Simulation summary

[DFT (PBEsol)] tetragonal Mg2O3Zn(0 0 1) surface (space group I4/mmm, no. 139), slab thickness = 6.3 Å: E_vac − E_CBM = 2.42 eV
[DFT (PBE)] trigonal Al2NP(11-20) surface (space group P3m1, no. 156), slab thickness = 8.7 Å: E_vac − E_CBM = 3.95 eV
[hybrid DFT (HSE06)] trigonal As2CaCd2(11-20) surface (space group P-3m1, no. 164), slab thickness = 6.6 Å: calculated direct band gap = 0.826 eV
[hybrid DFT (HSE06)] VF3 (space group R-3c): calculated band gap = 2.62 eV
[DFT (PBE)] monoclinic HfSe8Ti2Zr (space group Pm, no. 6), neutral point defect v(Se) (site 4 of 8), 24-atom cell, chemical potentials of the pure elements: E_form = 2.21 eV
[DFT (PBEsol)] tetragonal SZn(0 0 1) surface (space group P4_2/mnm, no. 136), slab thickness = 3.8 Å: specific surface energy = 0.48 J/m2
[r2SCAN+D3(BJ)] monoclinic S4SnZr (space group P2/m, no. 10), atomically thin sheet, layer count 3: E_vac − E_CBM = 6.38 eV
[DFT (PBEsol)] gamma-AlLiO2, point defect Co(Al), 1 in every 8 substituted: unit-cell parameter a = 5.198 Å, lattice constant c = 6.253 Å, mean distance between the dopant and its 4 nearest neighbours = 1.853 Å, ΔV/V (per-atom volumes) = 0.969 %
[HSE06@PBE] monoclinic HfSe2(0 0 1) surface (space group P2_1/c, no. 14), slab thickness = 13.2 Å: ionisation energy = 5.79 eV
[AM05] orthorhombic tridymite (O2Si) (space group C222_1, no. 20): calculated direct band gap = 5.704 eV [measured: O2Si (P42/mnm): optical gap = 8.75 eV (single crystal, 290 K, optical absorption threshold)]
[DFT (PBE)] trigonal Ge3Si2Sn3 (space group P3m1, no. 156), neutral point defect Sn(Si) (next to 1 Ge and 3 Sn), 32-atom cell, chemical potentials of the pure elements: E_form = 0.20 eV
[r2SCAN+rVV10] rock-salt PbSe(1 1 0) surface, slab thickness = 6.6 Å: workfunction = 4.40 eV
[DFT (PBEsol)] Zr2Fe (space group I4/mcm): average DOS within approximately ±0.2 eV of the Fermi level = 1.017 states/eV per atom
[DFT (PBEsol)] Co2Pt3CuAl6 (space group Pmm2): theoretical density = 9.794 g/cm3, nearest-neighbor distance averaged over all atoms = 2.522 Å, unit-cell parameter a = 3.182 Å, b lattice parameter = 4.062 Å, lattice constant c = 12.18 Å, mean bond length at the Pt site for 8-fold coordination = 2.611 Å
[HSEsol] TaReS4 (space group Pm), sheet, 2 layers: calculated direct band gap = 1.978 eV
[DFT (PBE)] tetragonal Au2CuSn(1 1 0) surface (space group P4mm, no. 99), slab thickness = 7.5 Å (remark: doubtful: it includes the strain energy of another functional's geometry): specific surface energy = 0.62 J/m2